1. Mg3Cd, slab cut parallel to the (0001) plane, about 10 Å thick, with Pd for the outermost Cd: PBE (remark: doubtful) density of states within about 0.2 eV of the Fermi level 0.480 states/eV per atom
2. In4NSb3 (space group P-4m2, #115), Cd_In (next to 2 N), 12.5% Cd: revPBE density of states within about 0.4 eV of the Fermi level 0.261 states/eV per atom
3. hcp silver(10-10) surface (space group P63/mmc, #194), 12.3 Å film: PBE density of states within about 0.2 eV of the Fermi level 0.290 states/eV per atom
4. ZnPS3 (space group C2/m): PET-MAD-S 1.6 (machine-learned potential) (remark: doubtful: it includes the strain energy of another functional's geometry) formation energy -0.55 eV/atom
5. CaScPt4 (space group F-43m, #216), neutral Pt_Sc, 24-atom cell, from the pure elements: MACE-MPA-0 (machine-learned potential) formation energy 2.30 eV
6. YTaO4 (space group I-4m2): SevenNet-l3i5 (machine-learned potential) formation energy -3.19 eV/atom [observed: YTaO4 (M' monoclinic, P2/c): formation enthalpy -2067 kJ/mol (powder, 298 K, oxide melt solution calorimetry with literature oxide enthalpies)]
7. rock-salt rubidium chloride (space group Fm-3m, #225): PBE+D3 hole mass (harmonic mean over directions) 1.832 m_e
8. In4AsP2N (space group P-42m, #111): LDA energy of mixing from In4AsP3 and In4AsN3 in the P-43m structure 51.04 meV/atom